DFT results

At the r²SCAN level, hexagonal La₂LiC₃O₉F in P6̄m2 shows a formation energy of -2.57 eV/atom.

According to HSE, Ge2STe in Cm (+0.5% biaxial strain in the (001) plane) has an atomic volume of 24.7 Å³ per atom.

According to r²SCAN, orthorhombic Li₄Na₂PSb in Pmm2 has an electron band mass of 0.50 mₑ.

According to GGA-PBEsol, PtAu in R-3m has an atomic volume of 15.9 Å³ per atom.

At the mBJ level, tetragonal AgRbCl₂ in P4/nmm shows a hole effective mass (harmonic mean over directions) of 2.598 mₑ.

According to MACE-MPA-0 (machine-learned potential), orthorhombic Ir₄EuSrGe₄ in Cmmm has an aggregate shear-wave velocity VS of 2.218 km s⁻¹ and an elastic Debye temperature θD of 273.3 K.

At the WC level, MgNbCuNi in F-43m (on the lattice of MgNbIrNi) shows an average DOS within approximately ±0.2 eV of the Fermi level of 0.497 states/eV per atom, a ⟨vF⟩ of 2.700 10⁵ m/s and a maximum local spin moment of 0.000 μB.

At the PBE0 level, monoclinic SnN₃Cl in P2₁/m shows a theoretical direct band gap of 3.814 eV.

According to r²SCAN, monoclinic InAlCd₄Sr₂Si₂ in C2 (external pressure of 1.5 GPa) has a lowest zone-centre optic mode frequency (negative when imaginary) of 51.24 1/cm.

According to HSE, stannite SnHgCu₂Te₄ ([110]–[001] shear strain: +1.5%) has a theoretical direct band gap of 0.355 eV.

At the r2SCAN+rVV10+SOC level, cubic PtMoZr₂ in Fm3̄m shows a formation energy of -0.60 eV/atom.

According to LDA, rhombohedral FeInB₂O₆ in R3̄ (remark: not the ground state) has a magnetic moment of 0.50 Bohr magnetons per atom.

According to LDA, Mg2Sb2Se3SI2 in Cm has a formation energy of -0.86 eV/atom.

According to HSE, tetragonal AlRuSc₂ in P4/mmm (external pressure of 1.5 GPa) (remark: without LO-TO splitting) has a highest Γ-point phonon frequency of 324 1/cm.

According to HSE06+D3(BJ), trigonal SnHfS₄ in P3m1 (biaxially strained by +1.5% in the (0001) plane, cell otherwise fixed) has a theoretical band gap Eg of 2.02 eV.

According to GGA-PBEsol, chalcopyrite InAuTe₂ has an atomic volume of 32.6 Å³ per atom.

At the OFR2 level, tetragonal Co₂PtNi₅ in I4/mmm (remark: doubtful: it includes the strain energy of another functional's geometry) shows a formation energy of 0.00 eV/atom.

According to PET-OMat-S+D3(BJ) (machine-learned potential), rhombohedral LiSbSe₂ in R3̄m has a second-order elastic constant C44 of 27.85 GPa, a polycrystalline Poisson's ratio ν (Hill average) of 0.259, an aggregate compressional wave velocity VP of 3.876 km s⁻¹, an aggregate shear-wave velocity VS of 2.210 km s⁻¹ and an elastic Debye temperature θD of 260.6 K.

At the GGA-PBEsol level, hexagonal ordered Ti₀.₅Zr₀.₅B₂ in P6/mmm shows an average DOS within approximately ±0.2 eV of the Fermi level of 0.134 states/eV per atom, a VRH shear modulus G of 254.1 GPa, a Young's modulus E in the Hill approximation of 572.8 GPa, a second-order elastic constant C11 of 623.1 GPa, a second-order elastic constant C12 of 59.76 GPa and a second-order elastic constant C13 of 121.6 GPa.

At the GGA-PBEsol level, orthorhombic VInO₄ in Cmcm (+1.6% axial strain in the [100] direction) shows a strain-induced change in total energy of 1.510 meV/atom and a uniaxial stress (+ tensile, − compressive) of 2.250 GPa.

At the HSE level, orthorhombic MoHfB₄ in Immm shows an average DOS within approximately ±0.2 eV of the Fermi level of 0.205 states/eV per atom.

According to r²SCAN, tetragonal TaMgN₂ in P4/mmm has an atomic volume of 10.1 Å³ per atom.

According to SevenNet-0 (machine-learned potential), monoclinic Ga₃InNAs₃ in Pm (biaxially strained by +2% in the (010) plane) has a lowest zone-centre optic mode frequency (negative when imaginary) of 44.89 1/cm.

According to r²SCAN, rhombohedral Al₅Ga₂P₄Sb₃ in R3m (biaxially strained by +4.5% in the (112̄0) plane) has an atomic volume of 25.7 Å³ per atom.

According to r²SCAN, cubic FeSi₂ in Fm3̄m (biaxially strained by +0.5% in the (111) plane) has an average DOS within approximately ±0.2 eV of the Fermi level of 0.844 states/eV per atom, a ⟨vF⟩ of 4.240 10⁵ m/s, a strain-induced change in total energy of 0.494 meV/atom and an average in-plane stress (tensile positive) of 1.159 GPa.

According to r²SCAN, tetragonal Sn₂AuSrSi in I4mm has an average DOS within approximately ±0.2 eV of the Fermi level of 0.222 states/eV per atom.

According to SG4, tetragonal ordered PtS₀.₅Se₀.₅ in P4̄m2 has a theoretical direct band gap of 0.217 eV.

According to GGA-PBEsol, orthorhombic ZnGaInO₄ in Imma has a theoretical direct band gap of 1.625 eV. In experiments on ZnGaInO4 (R-3m), the band gap is 3.27 eV (powder, optical gap).

According to GGA-PBEsol, orthorhombic MgAgLa₂ in Amm2 (with the lattice vectors of Sr₂AgMg) has an average DOS within approximately ±0.2 eV of the Fermi level of 1.845 states/eV per atom and a ⟨vF⟩ of 1.695 10⁵ m/s.

According to r²SCAN, trigonal AlGa₃PAs₃ in P3m1 (biaxially strained by -1% in the (0001) plane) has a strain-induced change in total energy of 2.594 meV/atom and an average in-plane stress (tensile positive) of -1.911 GPa.

According to GGA-PBEsol, cubic Cd₂Sb₂O₇ in Fd3̄m (remark: doubtful: two programs disagree under PBEsol) has a static dielectric constant κ of 14.9.

According to PET-OMAD-S (machine-learned potential), tetragonal Au₂CuY in P4/mmm has a formation energy of -0.37 eV/atom.